According to GGA-PBE, SrCuO2 (Cmcm) has a lattice constant a of 3.656 Å, a unit-cell edge length b of 16.27 Å, a c-axis lattice parameter of 3.983 Å, a ρ_calc of 5.136 g/cm³, a mean distance to the closest neighbouring atom of 2.055 Å and a smallest interatomic separation of 1.910 Å. Experiment gives it a = 3.577, b = 16.342, c = 3.918 Å (orthorhombic zigzag-chain, single crystal, Cmcm setting, on the paper's own axes) and a density of 5.32 g/cm³ (single crystal, X-ray density).
According to r²SCAN, antifluorite Mg2Ge (Fm-3m) has a lattice constant a of 6.353 Å. Measurements on it find a = 6.392 Å (fluorite type (C1)).
According to GGA-PBE, a Ti-for-Ga substitution (Ti(Ga)) (site 1 of 2) in GaAl2N3 (Pm) (1 in 4) has a lattice constant a of 5.465 Å, a unit-cell edge length b of 3.156 Å, a c-axis lattice parameter of 7.735 Å, a mean dopant–neighbour distance over the 4 closest atoms of 1.981 Å and a relative change in mean atomic volume of 0.933 %.
According to GGA-PBEsol, a F-for-O substitution (F(O)) (4-fold site) in hexagonal InGaO3 (P63/mmc) (5.56% F) has a lattice constant a of 3.340 Å, a c-axis lattice parameter of 12.23 Å, a mean dopant–neighbour distance over the 4 closest atoms of 2.278 Å and a relative change in mean atomic volume of 2.084 %.